PBE run on rutile germanium dioxide [P4₂/mnm, No. 136] finished: hole mass (harmonic mean over directions) = 1.340 m_e
r2SCAN run on cubic cesium auride [Pm3̄m, No. 221] finished: hole mass (harmonic mean over directions) = 0.183 m_e
r2SCAN run on orthorhombic Al1 N4 Sc2 Y1 [Cmmm, No. 65] finished: hole mass (harmonic mean over directions) = 0.385 m_e
r2SCAN run on tetragonal Cd1 S2 Zn1 [P4̄m2, No. 115], pressurized to 0.5 GPa finished: hole mass (harmonic mean over directions) = 0.373 m_e
PBE run on rhombohedral Al1 In1 O3 [R3m, No. 160], (0001) in-plane biaxial strain of +2.4% (remark: doubtful) finished: hole mass (harmonic mean over directions) = 1.724 m_e
r2SCAN run on trigonal Al1 N2 Y1 [P3m1, No. 156] finished: hole mass (harmonic mean over directions) = 2.028 m_e
PBEsol run on tetragonal lithium cyanamide [I4/mmm, No. 139], (001) in-plane biaxial strain of +3% finished: hole mass (harmonic mean over directions) = 1.138 m_e, shear modulus (Hill average) = 14.79 GPa, Young's modulus (Hill average) = 39.98 GPa, elastic constant C11 = 58.37 GPa, elastic constant C12 = 25.24 GPa
PBEsol run on SrMg2Sb2 [P-3m1] finished: hole mass (harmonic mean over directions) = 0.235 m_e, shear modulus (Hill average) = 26.98 GPa, Young's modulus (Hill average) = 66.32 GPa, elastic constant C11 = 79.58 GPa, elastic constant C12 = 26.03 GPa
PBEsol run on wurtzite CdTe [P63mc] finished: hole mass (harmonic mean over directions) = 0.164 m_e, shear modulus (Hill average) = 13.81 GPa, Young's modulus (Hill average) = 37.32 GPa, elastic constant C11 = 61.05 GPa, elastic constant C12 = 35.04 GPa [experimental value: CdTe (F-43m): hole mass = 0.72 mₑ (of the heavy hole), shear modulus = 14.2 GPa, Young's modulus = 36.5 GPa]
PBEsol run on tetragonal Al2 Ga1 P3 [I4̄m2, No. 119] finished: hole mass (harmonic mean over directions) = 0.296 m_e
LDA (VWN) run on rhombohedral K1 Te2 Y1 [R3̄m, No. 166] finished: hole mass (harmonic mean over directions) = 0.311 m_e
TASK run on rhombohedral La1 Rb1 S2 [R3̄m, No. 166] (remark: doubtful) finished: hole mass (harmonic mean over directions) = 0.942 m_e
PBEsol+D3 run on B1 strontium oxide, (111) in-plane biaxial strain of +1% finished: hole mass (harmonic mean over directions) = 0.797 m_e, energy relative to the unstrained cell = 1.966 meV/atom, mean in-plane stress, positive in tension = 1.876 GPa
r2SCAN run on wurtzite ZnS [P63mc] finished: hole mass (harmonic mean over directions) = 0.479 m_e [experimental value: hole mass = 0.49 m_e (in the basal plane, top)]
PW91 run on cubic rubidium sulfide (remark: doubtful) finished: hole mass (harmonic mean over directions) = 2.721 m_e
LDA run on cubic Al1 Ga3 P4 [P4̄3m, No. 215] finished: hole mass (harmonic mean over directions) = 0.243 m_e